- tetragonal Al2AsP (P-4m2, no. 115), substitutional Ge on the P site, 1 out of 8: DFT-PBEsol calculated widest DOS gap near the Fermi level E_F 0.811 eV, calculated electronic gap between occupied and empty levels 0.000 eV
- monoclinic ZnMgO2 (Cm, no. 8), neutral native Zn interstitial, 36-atom host supercell: DFT (r2SCAN) calculated widest DOS gap near the Fermi level E_F 1.611 eV, calculated electronic gap between occupied and empty levels 0.747 eV; vs expt.: ZnMgO2 (alloy, P63mc): band gap = 4.5 eV (film)
- W3MoS4Se4 (Pmm2): HSE06@PBE calculated widest DOS gap near the Fermi level E_F 1.230 eV, calculated electronic gap between occupied and empty levels 1.230 eV
- GaSe (P-6m2), neutral F interstitial, 32-atom cell: optB88-vdW calculated widest DOS gap near the Fermi level E_F 0.620 eV, calculated electronic gap between occupied and empty levels 0.000 eV; vs expt.: undoped GaSe (P-6m2): band gap = 2.0 eV (300 K)
- rhombohedral AlInO3 (R32, no. 155): PBE0 calculated widest DOS gap near the Fermi level E_F 4.966 eV, calculated electronic gap between occupied and empty levels 4.966 eV
- hexagonal cadmium telluride, substitutional Bi on the Te site, -3% equibiaxial strain parallel to (0001), Bi doping level 5.56%: hybrid DFT (HSE06) calculated widest DOS gap near the Fermi level E_F 0.593 eV, calculated electronic gap between occupied and empty levels 0.190 eV, net magnetic moment of the simulation cell (spin only) 1 Bohr magnetons, largest atomic spin magnetic moment 0.339 Bohr magnetons; vs expt.: CdTe (P63mc): band gap = 1.47 eV (film, UV-Vis absorption)
- Ge5SiN8 (Pm): PBE0@PBE calculated widest DOS gap near the Fermi level E_F 4.761 eV, calculated electronic gap between occupied and empty levels 4.761 eV
- cuprite (dicopper oxide), neutral O-site vacancy, 24-atom host supercell: LDA+U calculated widest DOS gap near the Fermi level E_F 1.233 eV, calculated electronic gap between occupied and empty levels 1.233 eV; vs expt.: undoped Cu2O (Pn-3m): band gap = 2.0 eV (0 K)
- tetragonal Sn2ZrBa3O9 (P4/mmm, no. 123): rSCAN calculated widest DOS gap near the Fermi level E_F 2.200 eV, calculated electronic gap between occupied and empty levels 2.200 eV
- rhombohedral NbTaLi2O6 (R3, no. 146), neutral Ta-site vacancy, 40-atom host supercell: HSE03 calculated widest DOS gap near the Fermi level E_F 1.542 eV, calculated electronic gap between occupied and empty levels 0.000 eV, net magnetic moment of the simulation cell (spin only) 5 Bohr magnetons, largest atomic spin magnetic moment 0.921 Bohr magnetons
- monoclinic GaInP2 (Pm, no. 6): HSE06@PBE calculated widest DOS gap near the Fermi level E_F 1.591 eV, calculated electronic gap between occupied and empty levels 1.591 eV; vs expt.: GaInP2 (phase not stated): band gap = 1.83 eV (p-type)
- α-quartz silicon dioxide (P3121, no. 152), substitutional B on the Si site, 1 out of 9: DFT-PBEsol calculated widest DOS gap near the Fermi level E_F 5.377 eV, calculated electronic gap between occupied and empty levels 0.000 eV; vs expt.: undoped SiO2 (quartz, P3121): band gap = 9.0 eV (approximate)
- GeSi3 (R3m), C substituting for Ge (site 2 of 4), 1 in 12: GFN1-xTB (tight binding) calculated widest DOS gap near the Fermi level E_F 0.330 eV, calculated electronic gap between occupied and empty levels 0.330 eV
- tetragonal Sn2CdBeP4 (I-4, no. 82): DFT-PBE calculated widest DOS gap near the Fermi level E_F 0.723 eV, calculated electronic gap between occupied and empty levels 0.723 eV
- InGaAlAs3 (P3m1): HSE06@PBE calculated widest DOS gap near the Fermi level E_F 0.892 eV, calculated electronic gap between occupied and empty levels 0.892 eV
- rhombohedral B5P3As2 (R3m, no. 160), neutral native B interstitial, 40-atom host supercell: GFN1-xTB (tight binding) calculated widest DOS gap near the Fermi level E_F 0.283 eV, calculated electronic gap between occupied and empty levels 0.000 eV
- monoclinic Sb4Se3Te3 (Pm, no. 6): DFT (LDA) calculated widest DOS gap near the Fermi level E_F 0.435 eV, calculated electronic gap between occupied and empty levels 0.435 eV; vs expt.: Sb2Se1.5Te1.5 (alloy): optical gap = 0.09 eV (optical properties)
- monoclinic magnesium metasilicate (MgSiO3) (C2/m, no. 12): DFT-PBEsol calculated widest DOS gap near the Fermi level E_F 4.509 eV, calculated electronic gap between occupied and empty levels 4.509 eV; vs expt.: MgSiO3 (enstatite, Pbca): band gap = 8.8 eV (300 K, normal-incidence specular reflectance)
- MgCd2ZnO4 (P3m1): mBJ calculated widest DOS gap near the Fermi level E_F 2.063 eV, calculated electronic gap between occupied and empty levels 2.063 eV
- SiGe2N4 (P21/m), Sb substituting for Si, 1 in 4: PBE+D3 calculated widest DOS gap near the Fermi level E_F 1.300 eV, calculated electronic gap between occupied and empty levels 0.000 eV
- tetragonal aluminium phosphide (AlP) (I-4m2, no. 119), substitutional Pb on the Al site, -2% biaxial strain in the (001) plane, 1/16 doping: DFT-PBE (remark: doubtful: the moment doesn't fit the electron count, so bands are partly filled on this k-mesh) calculated widest DOS gap near the Fermi level E_F 1.081 eV, calculated electronic gap between occupied and empty levels 0.000 eV; vs expt.: undoped AlP (zincblende, F-43m): band gap = 2.45 eV (298 K, indirect)
- tetragonal cadmium thioaluminate (CdAl2S4) (I41/amd, no. 141): DFT-PBEsol calculated widest DOS gap near the Fermi level E_F 2.505 eV, calculated electronic gap between occupied and empty levels 2.505 eV; vs expt.: CdAl2S4 (tetragonal, I-4): band gap = 4.2 eV (approximate)
- rhombohedral silver hydrogen fluoride (AgHF2) (R-3m, no. 166), substitutional Mn on the Ag site, 1 out of 8: DFT-PBEsol (remark: doubtful: the moment doesn't fit the electron count, so bands are partly filled on this k-mesh) calculated widest DOS gap near the Fermi level E_F 0.801 eV, calculated electronic gap between occupied and empty levels 0.000 eV
- hexagonal MoWSe2S2 (P-6m2, no. 187), neutral S on the W site, 24-atom host supercell: hybrid DFT (HSE06) calculated widest DOS gap near the Fermi level E_F 0.596 eV, calculated electronic gap between occupied and empty levels 0.596 eV; vs expt.: MoWSe2S2 (alloy, P63/mmc): optical gap = 1.74 eV (nanostructure, UV-Vis absorbance)